First-principles data

SnAl8O14 (space group C2/m) by r²SCAN → volume 10.1 Å³ per atom
SrNa2C3 (space group I4/mmm) by r²SCAN → volume 15.5 Å³ per atom
chalcopyrite zinc germanium nitride by r²SCAN → volume 11.3 Å³ per atom; vs measured: ZnGeN2 (Pna21): volume 11.40 Å³/atom (diffraction)
ThCdSe3 (space group Cmcm) by r2SCAN+rVV10 → volume 25.5 Å³ per atom
Cd4Te2SeS (space group I-4) by HSE06+D3 → volume 29.5 Å³ per atom
TcW7Si2 (space group Pmma) by r²SCAN → volume 15.0 Å³ per atom
ZnRh3Fe2 (space group P-3m1) by r²SCAN → volume 13.3 Å³ per atom
Be3Ir4V (space group Pmmn) by r²SCAN → volume 11.7 Å³ per atom